{"formula": "caesium hydride", "sg": "#221", "xc": "the RPA on the volume (on r2SCAN's orbitals)", "equilibrium volume V0 within the random phase approximation (RPA) [A^3/atom]": 26.87, "expt.": "CsH (Fm-3m): volume 32.40 Å³/atom (diffraction)"}
{"formula": "Ca3SiSe5", "sg": "#4", "xc": "DFT-r2SCAN", "magnetic moment [Bohr magnetons per atom]": 0.00}
{"formula": "IrZr3Sc3Sb2", "sg": "#189", "xc": "DFT-PBEsol", "magnetic moment [Bohr magnetons per atom]": 0.00}
{"formula": "Ga2BeGeN4", "sg": "#7", "xc": "DFT-r2SCAN", "magnetic moment [Bohr magnetons per atom]": 0.00}
{"formula": "V2ZnSi3", "sg": "C2", "xc": "DFT-r2SCAN", "cell volume per atom [A^3/atom]": 12.8}
{"formula": "B2CO", "sg": "#38", "xc": "DFT-r2SCAN", "formation energy per atom [eV/atom]": -0.99}
{"formula": "IrFe2Li3As3(001)", "sg": "#59", "xc": "DFT-r2SCAN", "surface energy [J/m^2]": 0.39}
{"formula": "Ca6TcO8", "sg": "Fm-3m", "xc": "DFT-r2SCAN", "maximum local magnetic moment [Bohr magnetons]": 1.76, "saturation magnetic polarisation Js [T]": 0.00, "magnetic energy difference ΔE = E_other − EFM (lowest-energy other order) [meV per magnetic atom]": -5}
{"formula": "Hf6V2Ge", "sg": "Amm2", "xc": "DFT-r2SCAN", "formation energy per atom [eV/atom]": -0.15}
{"formula": "cubic pyrochlore cadmium niobate", "xc": "DFT-r2SCAN", "formation energy per atom [eV/atom]": -2.36}
{"formula": "TiGeMoO6", "sg": "#2", "xc": "r2SCAN+U", "cell volume per atom [A^3/atom]": 10.3}
{"formula": "La3SrSbSe4", "sg": "#129", "xc": "DFT-r2SCAN", "D_calc [g/cm³]": 5.90, "signed distance to the hull of all other phases (positive above) [meV atom⁻¹]": 80, "cohesive energy (E_coh) [eV/atom]": 5.01, "electronic DOS g(EF) [per eV per atom]": 0.36}
{"formula": "ordered Hf0.5Ti0.5Mn2", "sg": "#216", "case": "double counting: fixed, bands: pbesol, kelvin: 600", "xc": "PBEsol+DMFT at 600 K with a fixed double counting", "percentage of magnetic-ion-derived states at the poorer edge of the DMFT gap Eg, reported as 0 if Eg is zero or set by a wide band [%]": 0.00}
{"formula": "orthorhombic perovskite lanthanum orthochromite", "xc": "r2SCAN+U", "cell volume per atom [A^3/atom]": 11.8, "expt.": "volume 11.71 Å³/atom (298 K, diffraction)"}
{"formula": "InPt6Ti", "sg": "#225", "xc": "DFT-r2SCAN", "cell volume per atom [A^3/atom]": 15.7}
{"formula": "V2ZnCuO6", "sg": "#9", "xc": "r2SCAN+U", "calculated min. direct gap [eV]": 0.76}